We ran MS2 on Ca2Au5Al2 (P4/mmm) (-1% biaxial strain in the (100) plane) (remark: doubtful) and found that its density of states within about 0.2 eV of the Fermi level is 0.418 states/eV per atom.
When Mo1 Pt4 Ta1 (Pmmm, orthorhombic) is calculated with r²SCAN, the density of states within about 0.2 eV of the Fermi level is 0.549 states/eV per atom.
We ran LDA on Ga1 Ir2 Ti1 (I4/mmm, tetragonal) (uniaxial [001] strain of -2%) and found that its density of states within about 0.2 eV of the Fermi level is 0.255 states/eV per atom and its mean Fermi velocity is 6.871 10⁵ m/s.
We ran LDA on CoPt3 (P4/mmm) and found that its density of states within about 0.2 eV of the Fermi level is 1.204 states/eV per atom, its mean Fermi velocity is 3.687 10⁵ m/s, its spin polarisation near the Fermi level is -11.63 % and its largest spin moment on one atom is 1.855 μB. Experiment gives CoPt3 (Pm-3m) an ordered moment of 1.64 μB (for Co, polarized neutron diffraction).
We ran PBEsol+SOC on Fe6 Si1 (R-3m, rhombohedral) (treated as non-magnetic) and found that its density of states within about 0.2 eV of the Fermi level is 2.714 states/eV per atom.
When Ca1 Ga2 Y1 Zn2 (P-3m1, trigonal) (+1% biaxial strain parallel to (0001)) is calculated with r²SCAN-L, the density of states within about 0.2 eV of the Fermi level is 0.395 states/eV per atom.
When Sc4CdCu2Zn (R-3m) (+1.5% biaxial strain in the (0001) plane, other dimensions held) is calculated with HSE, the density of states within about 0.2 eV of the Fermi level is 0.579 states/eV per atom, the energy relative to the unstrained cell is 5.249 meV/atom and the mean in-plane stress, positive in tension is 2.809 GPa.
When In2GaP2As (I4mm) is calculated with revTPSS, the density of states within about 0.2 eV of the Fermi level is 0.514 states/eV per atom.
We ran r²SCAN on ordered Hf0.5Zr0.5Mn2 (F-43m, cubic) (↑↑↓↓) and found that its density of states within about 0.2 eV of the Fermi level is 0.769 states/eV per atom.
We ran HSE on C2 Ge1 Sn1 Ti2 (I-4m2, tetragonal) (keeping the GeSi2C2Sn lattice) and found that its density of states within about 0.2 eV of the Fermi level is 0.127 states/eV per atom.
When Ti5Al2C3 MAX phase (+1% biaxial strain parallel to (11-20)) is calculated with HSE12, the density of states within about 0.2 eV of the Fermi level is 0.211 states/eV per atom.
When Fe1 Ni1 Pd2 (P4/mmm, tetragonal) (-1% biaxial strain parallel to (001)) is calculated with GGA-PBEsol, the density of states within about 0.2 eV of the Fermi level is 0.843 states/eV per atom, the spin polarisation near the Fermi level is -62.50 %, the largest spin moment on one atom is 3.128 μB, the magnetocrystalline anisotropy (positive for an easy axis) is -0.021 meV/atom, the magnetocrystalline anisotropy per volume (positive for an easy axis) is -0.261 MJ/m³ and the orbital moment of the most magnetic element is 0.069 μB.
We ran AM05 on Ca2 Mg1 N1 Zn1 (P4/mmm, tetragonal) and found that its density of states within about 0.2 eV of the Fermi level is 0.584 states/eV per atom.
We ran MS1 on MgZr3P (Pm-3m) and found that its density of states within about 0.2 eV of the Fermi level is 0.634 states/eV per atom.
We ran r²SCAN on Pd3Si (Pm-3m) and found that its density of states within about 0.2 eV of the Fermi level is 0.281 states/eV per atom, its mean Fermi velocity is 2.441 10⁵ m/s, its shear modulus (Hill average) is 68.95 GPa, its Young's modulus (Hill average) is 185.1 GPa, its elastic constant C11 is 261.3 GPa and its elastic constant C12 is 162.4 GPa.
When MnAu3Ga (P21/m) (spins ferromagnetic) is calculated with r²SCAN, the density of states within about 0.2 eV of the Fermi level is 0.278 states/eV per atom, the spin polarisation near the Fermi level is -7.87 % and the largest spin moment on one atom is 4.106 μB.
We ran r²SCAN on BaAu2Ge (P63/mmc) (on the lattice of BaNi2Ge) and found that its density of states within about 0.2 eV of the Fermi level is 0.380 states/eV per atom.
When Al3 Bi3 In1 P1 (Pmm2, orthorhombic) is calculated with HSE, the density of states within about 0.2 eV of the Fermi level is 0.013 states/eV per atom.
When Hf1 Se6 Sn1 Sr2 (P4mm, tetragonal) is calculated with optPBE-vdW, the density of states within about 0.2 eV of the Fermi level is 0.424 states/eV per atom.
We ran r²SCAN on tetragonal TiRh (under +3% shear between [100] and [001]) and found that its density of states within about 0.2 eV of the Fermi level is 1.155 states/eV per atom, its mean Fermi velocity is 3.600 10⁵ m/s, its energy relative to the unstrained cell is 1.820 meV/atom and its shear stress is 1.456 GPa.
We ran HSE on Fe5SbAs3 (Imm2) (+6.75% shear strain between [001] and [100]) and found that its density of states within about 0.2 eV of the Fermi level is 0.263 states/eV per atom, its spin polarisation near the Fermi level is 5.31 % and its largest spin moment on one atom is 2.913 μB.
When Ti4NiRh (P4/mmm) (-3% biaxial strain in the (001) plane) is calculated with WC (remark: doubtful: the average over energy may be far from the value at the Fermi level itself, and can even change the other way), the density of states within about 0.2 eV of the Fermi level is 0.720 states/eV per atom.
We ran HSE on Pt5 Si1 (P-62m, hexagonal) and found that its density of states within about 0.2 eV of the Fermi level is 0.540 states/eV per atom.
When Ag1 Al1 Sc1 Sn1 (Pmmm, orthorhombic) is calculated with HSE12s, the density of states within about 0.2 eV of the Fermi level is 0.269 states/eV per atom, the mean Fermi velocity is 8.948 10⁵ m/s, the shear modulus (Hill average) is 45.00 GPa, the Young's modulus (Hill average) is 114.1 GPa, the Poisson's ratio (Hill average) is 0.268 and the longitudinal speed of sound in a polycrystal is 4.741 km/s.
We ran optB88-vdW on Nb1 O6 Sr2 Zr1 (C2/m, monoclinic) and found that its density of states within about 0.2 eV of the Fermi level is 0.249 states/eV per atom.
We ran GGA-PBEsol on NiPd4Se (C2/m) and found that its density of states within about 0.2 eV of the Fermi level is 0.890 states/eV per atom.
When Fe5Ga (C2/m) (no spin) is calculated with HSEsol, the density of states within about 0.2 eV of the Fermi level is 0.683 states/eV per atom.
When Cu1 Ge2 Mn1 Sr1 (I-4m2, tetragonal) (uniaxial [001] strain of +1%) is calculated with LDA, the density of states within about 0.2 eV of the Fermi level is 0.599 states/eV per atom, the spin polarisation near the Fermi level is -3.70 %, the largest spin moment on one atom is 2.697 μB, the magnetocrystalline anisotropy (positive for an easy axis) is -0.022 meV/atom, the magnetocrystalline anisotropy per volume (positive for an easy axis) is -0.197 MJ/m³ and the orbital moment of the most magnetic element is 0.019 μB.
We ran r²SCAN on D022 VAl3 (+1% biaxial strain parallel to (110)) and found that its density of states within about 0.2 eV of the Fermi level is 0.217 states/eV per atom, its mean Fermi velocity is 2.032 10⁵ m/s, its energy relative to the unstrained cell is 2.965 meV/atom and its mean in-plane stress, positive in tension is 3.321 GPa.
When As4 Cu1 Hf2 (P-4m2, tetragonal) is calculated with r²SCAN, the density of states within about 0.2 eV of the Fermi level is 0.173 states/eV per atom.
When Co3 Si5 Ta1 (I-4m2, tetragonal) is calculated with SCAN+rVV10, the density of states within about 0.2 eV of the Fermi level is 0.287 states/eV per atom.
When B2 Cu1 La2 N2 Rh1 (P-4m2, tetragonal) is calculated with HSE, the density of states within about 0.2 eV of the Fermi level is 0.318 states/eV per atom, the shear modulus (Hill average) is 66.82 GPa, the Young's modulus (Hill average) is 174.9 GPa, the elastic constant C11 is 214.2 GPa, the elastic constant C12 is 136.7 GPa and the elastic constant C13 is 108.8 GPa.